DFT results

The (010) surface plane of Cu<sub>3</sub>Nb<sub>2</sub>O<sub>8</sub> (P-1, no. 2) (14.4-Å-thick slab) was studied in HSE (remark: not the ground state), where its ionization energy equals 2.82 eV.

Within GGA-PBEsol, the (100) surface plane of BaMgBiF (P4/nmm, no. 129) (9.3-Å-thick slab) is found to have an ionization energy of 3.21 eV.

Within GGA-PBEsol, the (11-20) surface plane of CaSnO<sub>3</sub> (R-3, no. 148) (5.5-Å-thick slab) is found to have an ionization energy of 6.09 eV. Experimentally, CaSnO3 (Pnma) has an ionisation energy of 8.207 eV (film, 17 nm, in situ UPS).

The (110) surface of Ga2SiSe (I-42d) (4.0 Å film) was studied in r²SCAN, where its ionization energy equals 5.47 eV.

The (001) surface of CsAgS3 (C2/c) (10.3 Å film) was studied in r2SCAN+D3(BJ), where its ionization energy equals 4.74 eV.

Within r2SCAN+D4, a neutral Bi vacancy (next to 3 I, 2 S and 1 Te) in a sheet of Bi2STeI2 (36-atom cell) (remark: doubtful) is found to have an ionization energy of 5.84 eV.

Within r²SCAN, the (010) surface plane of Pb<sub>4</sub>SnS<sub>5</sub> (C2/m, no. 12) (8.3-Å-thick slab) is found to have an ionization energy of 4.60 eV.

Within r²SCAN, Zn substituting for Ga (next to 1 In, 1 S and 2 Se) in a sheet of InGa3Se3S (1 in 12) (remark: doubtful) is found to have an ionization energy of 5.89 eV.

The (11-20) surface of ZnInPS (R3m) (12.0 Å film) was studied in HISS, where its ionization energy equals 6.24 eV.

Within HSE, the (110) surface plane of CdHgSeTe (Pmc2<sub>1</sub>, no. 26) (7.7-Å-thick slab) is found to have an ionization energy of 5.78 eV.

Within optB86b-vdW, a free-standing 2D crystal of MgTeMoO<sub>6</sub> (P2<sub>1</sub>2<sub>1</sub>2, no. 18) (2-layer) is found to have an ionization energy of 8.05 eV.

The (110) surface plane of InGa<sub>2</sub>AlO<sub>6</sub> (C2/c, no. 15) (13.0-Å-thick slab) was studied in PBEsol+D3, where its ionization energy equals 6.72 eV.

Neutral zinc on the bromine site in a sheet of ZnBr<sub>2</sub> (36-atom simulation cell) was studied in HISS (remark: doubtful), where its ionization energy equals 5.79 eV.

The (11-20) surface of BaCeN2 (P63/mmc) (5.5 Å film) was studied in r²SCAN, where its ionization energy equals 1.81 eV.

The (010) surface plane of RbTlCdSe<sub>2</sub> (C2/m, no. 12) (8.8-Å-thick slab) was studied in PBEsol+D3(BJ), where its ionization energy equals 4.02 eV.

Within r2SCAN+D3(BJ)-ATM, a sheet of Sn2Se3Te (Pmn21) (2 layers) (remark: doubtful) is found to have an ionization energy of 5.42 eV.

Within LDA, the (100) surface plane of Hg<sub>2</sub>SeTe (Pmn2<sub>1</sub>, no. 31) (6.7-Å-thick slab) is found to have an ionization energy of 5.33 eV.

Within r²SCAN, the (11-20) surface of BaMnPtO6 (P312) (10.2 Å film) is found to have an ionization energy of 5.97 eV.

Within GGA-PBEsol, the (11-20) surface plane of CuAlF<sub>6</sub> (R-3, no. 148) (4.8-Å-thick slab) is found to have an ionization energy of 9.85 eV.

Within HSE, the (100) surface of In2GaAs2Sb (I-4m2) (4.3 Å film) is found to have an ionization energy of 5.09 eV.

Within mBEEF, a free-standing 2D crystal of CdSn<sub>2</sub>S<sub>3</sub> (Imm2, no. 44) (1 layer thick) is found to have an ionization energy of 4.85 eV.

Within rev-vdW-DF2, a free-standing 2D crystal of Ti<sub>2</sub>PdS<sub>6</sub> (P-1, no. 2) (3-layer) is found to have an ionization energy of 5.73 eV.

Within SCAN+rVV10, a free-standing 2D crystal of PdSeICl (P-1, no. 2) (1 layer thick) is found to have an ionization energy of 6.07 eV.

Within HSE, the (010) surface plane of In<sub>2</sub>PAs (Cm, no. 8) (10.6-Å-thick slab) is found to have an ionization energy of 5.42 eV.

The (001) surface plane of ScNb<sub>2</sub>O<sub>6</sub> (P2<sub>1</sub>/c, no. 14) (11.3-Å-thick slab) was studied in MS-B86bl, where its ionization energy equals 4.75 eV.

Within r²SCAN, the (001) surface plane of Sr<sub>2</sub>SiO<sub>4</sub> (Fddd, no. 70) (9.7-Å-thick slab) is found to have an ionization energy of 5.98 eV.

A sheet of WMoS3Se (Pmc21) (3 layers) was studied in HSE06+D3 (remark: doubtful), where its ionization energy equals 6.12 eV.

Within r2SCAN+D3(BJ), a free-standing 2D crystal of ZrSnSe<sub>4</sub> (P2/c, no. 13) (1 layer thick) is found to have an ionization energy of 6.30 eV.

Within HSE, a sheet of Co2TeO3Cl2 (P21/m) (2 layers) is found to have an ionization energy of 8.01 eV.

Within HSE12s, the (10-10) surface plane of SnBr<sub>2</sub> (P6<sub>3</sub>/m, no. 176) (14.3-Å-thick slab) is found to have an ionization energy of 6.76 eV.

Within HSE, the (100) surface plane of NaBTiO<sub>4</sub> (I-4, no. 82) (12.3-Å-thick slab) is found to have an ionization energy of 5.99 eV.

The (100) surface plane of Ca<sub>3</sub>Ag<sub>2</sub>F<sub>8</sub> (P2/m, no. 10) (13.3-Å-thick slab) was studied in LDA, where its ionization energy equals 6.04 eV.